BEEF-vdW predicts that Mo5Pt4Mn (space group P4/mmm) (remark: doubtful: it includes the strain energy of another functional's geometry) has a formation energy per atom of -0.14 eV per atom.
r²SCAN gives DyCu2Pb (space group Fm-3m, cubic) a mean density of states in a window of roughly ±0.2 eV centred on EF of 1.999 states/eV per atom, an average electron speed at the Fermi level of 1.257 10⁵ m/s, a spin polarization near EF of -88.57 %, a polycrystalline shear modulus in the Voigt-Reuss-Hill approximation of 21.38 GPa, an E_VRH of 58.16 GPa and an elastic constant C11 of 86.51 GPa.
In the lab, unstrained SbO2 (Pna21) shows a band gap of 3.26 eV (powder, UV-vis absorption at room temperature). AM05 predicts that SbO2 (space group C2/c, monoclinic) (on the lattice of BiO2) has a computed smallest direct gap of 1.669 eV.
MACE-MPA-0 (machine-learned potential) gives rutile RuO2 (+4.5% shear strain between [100] and [001]) a strain-induced change in total energy of 5.748 meV per atom and a shear stress of 3.730 GPa.
PET-OMat-S (machine-learned potential) predicts that Hf4CrFe3 (space group P4/mmm) has a volume of 15.8 Å³ per atom.
r²SCAN predicts that Co2NiPd (space group P2_1/m, monoclinic) has a net magnetization of 1.21 μ_B/atom.
HSE06 gives Pd2NiSn (space group P4/mmm, tetragonal) a minimum optical phonon frequency ω_min at the Γ point (imaginary modes negative) of 107.8 cm^-1.
LDA (VWN) gives TaCu3Al2 (space group P63/mmc) a computed band gap of 0.00 eV.
MVS predicts that SrSn3Ti4O12 (space group Amm2, orthorhombic) (at 16 GPa) has a harmonic mean of the directional hole effective masses of 0.536 mₑ.
BEEF-vdW predicts that MgPbSnS3 (space group P3m1) has a minimum optical phonon frequency ω_min at the Γ point (imaginary modes negative) of 43.29 cm^-1.
HSE06 predicts that WPt2Co (space group Cmcm) has a mean density of states in a window of roughly ±0.2 eV centred on EF of 0.411 states/eV per atom, a spin polarization near EF of -4.26 % and a maximum spin magnetic moment on a single atom of 2.300 μ_B.
rMS-RPBEl gives CrAl (space group Fd-3m, cubic) (+3% biaxial strain in the (110) plane) a net magnetization of 0.00 μ_B/atom.
PBEsol+DMFT predicts that Fe2YO (space group Imma, orthorhombic) (-1.5% uniaxial strain along [010], other dimensions held) (remark: doubtful: the result may have an error that comes from the set-up or the analysis) has a largest persistent d-electron local moment in the paramagnet of 0.877 μ_B, a largest unscreened (instantaneous) d-shell local moment of 1.925 μ_B and a quasiparticle mass renormalisation of 2.447.
PBEsol predicts that Na2MgHgF6 (space group R3, rhombohedral) has a computed band gap of 2.57 eV.
r²SCAN+D3(BJ)+SOC predicts that Ca4SiGe3 (space group Cm) has a mean density of states in a window of roughly ±0.2 eV centred on EF of 0.378 states/eV per atom.
PBEsol gives VPtAl (space group P63/mmc) (on the lattice of MnPtAl) a net magnetization of 0.07 μ_B/atom.